We ran PBE on Ti<sub>2</sub>GeO<sub>6</sub> [C222] and found that its volume is 19.2 Å³/atom.
When alpha-Ga4GeO8 [C2/m] is calculated with PBE, the volume is 11.5 Å³/atom. As measured, it has a volume of 10.84 Å³/atom (diffraction).